First-principles data

Task: estimate the r2SCAN+rVV10 result for claudetite II (As2O3).
Answer: hole self-trapping energy 0.42 eV and depth of the self-trapped hole's level 1.42 eV

Q: What does G₀W₀@r2SCAN give for Cs2CaMgCl6 [Fm-3m] (gap: G0W0)?
A: The calculated least direct gap by G0W0, before the exciton is 8.59 eV.

Task: estimate the DFT-r2SCAN result for Ir2O3 [R-3c].
Answer: shear modulus 103 GPa and Young's modulus 273 GPa

Task: estimate the PET-MAD, on structures that it relaxed and DFT didn't result for the (1 0 1) surface plane of LaCuGa intermetallic [#62] (remark: on (101), nearest to Cu).
Answer: barrier to splitting gaseous N2 by a learned potential, which relaxed the structures 0.51 eV, barrier to splitting adsorbed N2 by a learned potential, which relaxed the structures 1.12 eV, transition-state energy for splitting N2 by a learned potential, which relaxed the structures 0.51 eV and energy of N2's fragments side by side by a learned potential, which relaxed the structures -0.89 eV

Q: What does DFT-r2SCAN give for KPd5Pb3 intermetallic [#123]?
A: The density is 9.82 g/cm³, the cohesive energy is 3.54 eV/atom and the states at Fermi level is 0.45 per eV per atom.

Q: What does DFT-r2SCAN give for ordered Mg0.5Zn0.5Ag [#225]?
A: The net moment is 0.00 μB per atom.

Q: What does DFT-r2SCAN give for SiC: 4H-SiC with 1 B and 1 N added, and 1 C removed, structure cd8cce?
A: The energy from the start is -3.11 eV.

Task: estimate the r2SCAN+rVV10 result for the (310) surface of BaAlAc3Te3 [Pm-3m].
Answer: surface energy 0.72 J/m²

Task: estimate the r2SCAN+rVV10 result for the (10-12) surface plane of NaCoS2 (sodium cobalt sulfide) [#164] (NSP calculation).
Answer: ionization potential 4.57 eV

Q: What does HSE (33% exact exchange) defect and phase energies in mass action give for magnesium-doped InP with a dopant concentration of 10^15.5 cm⁻³, grown at 600 °C and anion share 0.7?
A: The log10 of the solubility per cm³ is 17.96 and the supersaturation is -0.608 eV.

Q: What does an estimate of Ce³⁺'s light (PBEsol ΔSCF and a learned potential's force constants, scaled to measurement) give for SrAl2Se4 (strontium aluminum selenide) [#66]?
A: The estimated energy of Ce³⁺'s 5d-4f emission is 3.03 eV.

Task: estimate the r2SCAN+rVV10 result for B8 MgTe.
Answer: volume 26.0 Å³ per atom
When MgTe (P63mc) is measured, the volume is 33.00 Å³/atom (diffraction).